Compound; Space group; Case; experiment; Method; Remark; Result
Sc6SeTe8; P3m1; +2% (0001) biaxial strain; -; revPBE0; -; computed lowest direct bandgap 2.509 eV
CaAl2P2; R-3m; keeping the CaAl2As2 lattice; -; N12; doubtful: the gap is so narrow that the bands may be crossed or inverted; computed lowest direct bandgap 1.267 eV
Pb4Cd2Se5Te; P-3m1; -; -; WC; -; computed lowest direct bandgap 0.371 eV
YAlCl6; C2; -; -; mTASK; -; computed lowest direct bandgap 6.894 eV
Cd4SSe2Te; P-4m2; uniaxially strained by -0.5% along [001]; -; PBE0-1/3; -; computed lowest direct bandgap 2.611 eV
ScInO3; Pmn21; -; -; TPSS; -; computed lowest direct bandgap 2.636 eV
Tl2VSCl5; I4mm; -; -; rMS-RPBEl; -; computed lowest direct bandgap 1.104 eV
CuGa2PS2; I-4m2; ε = +4.5% along [001], all other strain components zero; -; HSE06 hybrid DFT; -; "computed lowest direct bandgap 1.518 eV; hole effective mass (harmonic mean over directions) 0.406 m0"
YAgO2; P63/mmc; -; -; HSE06 hybrid DFT; -; computed lowest direct bandgap 4.375 eV
Sn2H2Cl4; P21/c; +2% biaxial strain parallel to (001), zero out-of-plane strain; -; r²SCAN+rVV10; -; computed lowest direct bandgap 3.708 eV
In3GaSb4; I-42m; +2% uniaxial strain along [110], other dimensions held; -; HSE06 hybrid DFT; -; computed lowest direct bandgap 0.160 eV
C28H16N2; C2/c; under 1.5 GPa pressure; -; RS-DDH; -; computed lowest direct bandgap 2.806 eV
CaBiO3; R-3; -; -; r2SCAN meta-GGA; -; computed lowest direct bandgap 1.520 eV
BaLaBiZrO6; R3; -; -; vdW-DF-cx; -; computed lowest direct bandgap 3.745 eV
C8H6N2O2S4; P-1; under 4 GPa pressure; -; HSE06+D3; -; computed lowest direct bandgap 1.541 eV
C5H12Cl2N4OZn; P-1; -; -; DD-PBE0; -; computed lowest direct bandgap 7.841 eV
Ag3Cu3P2S8; P1; -; Ag1.5Cu1.5PS4 (alloy, Pmn21): band gap = 2.37 eV (diffuse reflectance); HSE06 hybrid DFT; -; computed lowest direct bandgap 2.615 eV
GaInAl2N4; C2/m; keeping the ScInAl2N4 lattice; -; mBJ; -; computed lowest direct bandgap 3.100 eV
RbPbBi; P63mc; -; -; HSE06 hybrid DFT; -; computed lowest direct bandgap 0.559 eV
AgAlSe2; I4/mcm; keeping the NaAlSe2 lattice; unstrained AgAlSe2 (I-42d): band gap = 2.5 eV; HSE06 hybrid DFT; doubtful; computed lowest direct bandgap 1.402 eV
GeCl3; R-3; -; -; GW (G0W0@r²SCAN); -; computed lowest direct bandgap 6.781 eV
ZrSnPtS6; P3m1; +1% (0001) biaxial strain; -; rev-vdW-DF2; -; computed lowest direct bandgap 1.105 eV
Hg5ZnSTe5; P3m1; -; -; PBE0; -; computed lowest direct bandgap 0.558 eV
Sb4Ta2O11; P-1; -; -; AM05; -; computed lowest direct bandgap 2.629 eV